First-principles data

With GGA-PBEsol, we obtain for KAg3GaTa3O12 in P2_1/m a density of 8.35 g/cm3, an energy above the convex hull of competing phases of 101 meV/atom and a DOS at EF of 0.25 per eV per atom. In the lab, TiO2 (P42/mnm) shows a volume of 10.40 Å³/atom (diffraction). With HSE, we obtain for TiO2 in Pmmn a V/N of 12 Å³/atom. Calculations on Hf4MoGe3(321) surface in I4/mcm with r²SCAN yield an E_surf of 2.0 J/m². Calculations on Ra2P2S6(0001) surface in R-3m with r2SCAN+rVV10 yield an ionization energy of 5.7 eV. Calculations on ZrTaOs2 in Fm-3m with r2SCAN+rVV10 yield a V/N of 16 Å³/atom. With r²SCAN, we obtain for Pd9Te8 in Fm-3m a V/N of 24 Å³/atom. Calculations on Pt3Ag2Au4(001) surface in Cm (slab: large) with r²SCAN yield a r²SCAN adsorption energy of O of 1.41 eV, a r2SCAN-calculated adsorption energy E_ads for OH of 0.60 eV and a r²SCAN adsorption energy difference ΔE_O − ΔE_OH of 0.82 eV. Calculations on the (101) surface of Mg4ZnS5 in P2/m with r2SCAN+rVV10 yield an E_surf of 0.7 J/m². With r2SCANh, we obtain for BiSb31O48 in P1 a V/N of 17 Å³/atom. Calculations on CuSc2InS4 in Pmma with r2SCAN+rVV10 yield a total magnetic moment per atom of 0.0 Bohr magnetons per atom. With RPBE, we obtain for Ni8P(010) surface in Cmmm (remark: relaxed again to a volume 11% larger than its try's) a nitrogen adsorption energy calculated with the RPBE functional of -0.41 eV. Calculations on Ag2BiIF4 in P4/mmm with HSE yield a formation energy of -1.6 eV/atom. With r²SCAN, we obtain for La2Zn2O5(001) surface in Pnma an E_surf of 1.0 J/m². With r²SCAN, we obtain for ZrZnAl2(212) surface in P4/mmm an E_surf of 1.8 J/m². With r²SCAN, we obtain for Ba3Ru2O9(001) surface in Cmcm an E_vac − EF of 4.4 eV. Calculations on chalcopyrite-type ZnGeP2(213) surface with r²SCAN yield an E_surf of 1.0 J/m². With r²SCAN, we obtain for BaTaO3 in Pm-3m a formation energy of -3.1 eV/atom. Calculations on ZrAs3 in P2_1/m (treated as non-magnetic) with r2SCAN+D4 yield a V/N of 20 Å³/atom. With r²SCAN, we obtain for Sr9Lu3ScGa2O18 in P-3c1 a total magnetic moment per atom of 0.0 Bohr magnetons per atom. Calculations on K2Sn(AsO4)2 in P-3 with r²SCAN yield a density of 3.69 g/cm3, an energy above the convex hull of competing phases of -4 meV/atom and an E_coh of 4.31 eV/atom. With r²SCAN, we obtain for RbSc4S6 in P2_1/m a modulus of elasticity in shear of 23 GPa and a Young's modulus E of 58 GPa. Calculations on Mg3Se2S(103) surface in Immm with r2SCAN+rVV10 yield an E_surf of 0.6 J/m². With r2SCAN+rVV10, we obtain for ZrNbSe in P4/nmm a total magnetic moment per atom of 0.0 Bohr magnetons per atom. Calculations on LaNi4Rh(131) surface in Cmmm with r²SCAN yield an E_vac − EF of 3.9 eV.